Calculated properties

formula, symmetry, functional, volume per atom [Å^3/atom], measured
KMoO3, Pm-3m, r²SCAN, 12, -
O7SrTi3, "Cmce, no. 64", r²SCAN, 12, -
Ag2Br4Ge, "Cm, no. 8", HSE, 29, -
CsTh2As2P, P3m1, r2SCAN+rVV10, 32, -
GaNOZn, "R3m, no. 160", r2SCAN+rVV10, 11, -
S5Se4Ta21, "C2/m, no. 12", r2SCAN+rVV10, 18, -
Ag4Cu4Ga4GdIn3Se16, "P-4, no. 81", HSEsol, 24, -
Be11Ga2Pd13, "Cmmm, no. 65", r²SCAN, 12, -
magnesium selenide, "P63/mmc, no. 194", rev-vdW-DF2, 25, -
O5Sb2Si, "P21, no. 4", HSEsol, 16, -
cadmium gallium selenide, "R3, no. 146", r2SCAN+rVV10, 27, CdGa2Se4 (I-4): volume = 25.28 Å³/atom (diffraction)
Ba4Bi4Ti, "P42/nmc, no. 137", r2SCAN+rVV10, 42, -
Cs12Br13, P2/m, r2SCAN+rVV10, 41, -
Al4Au5Ir9Mn8, "P4/mmm, no. 123", r²SCAN, 15, -
CdIBr, Pmmn, rev-vdW-DF2, 37, -
ZrTi2O6, Pbcn, r²SCAN, 11, -
GeRu2Zr, "Fm-3m, no. 225", HSE, 15, -
HgSeTa7Te, "P4/nmm, no. 129", r2SCAN+rVV10, 20, -
AlIn2Sb3, "Cmc21, no. 36", r2SCAN+rVV10, 33, -
O12ScY7, "C2/c, no. 15", r2SCAN+rVV10, 14, -
Cu4Sn4Ti3, "I-42m, no. 121", r²SCAN, 19, -
As2BaTh, "R-3m, no. 166", HSE, 32, -
O6PbSnTi, "P-1, no. 2", r2SCAN+rVV10, 12, -
ClLa15MoO16S8Se3, "Pm, no. 6", r²SCAN, 21, -
AcBO3, "Pnma, no. 62", r²SCAN, 14, -
K2PbO2, P-1, r²SCAN, 22, -
Ir2OTi3V, "Fd-3m, no. 227", GGA-PBEsol, 13, -
As2O8SrZn2, "P21/c, no. 14", r²SCAN, 15, volume = 14.89 Å³/atom (diffraction)
chalcopyrite MgP2Sn, -, r2SCAN+rVV10, 25, -
KTi2Mo7S18, P-6m2, r²SCAN, 25, -
Al8Cr3Te16, "P-3m1, no. 164", r2SCAN+rVV10, 30, -
Al3AsS3, "Pc, no. 7", r2SCAN+rVV10, 22, -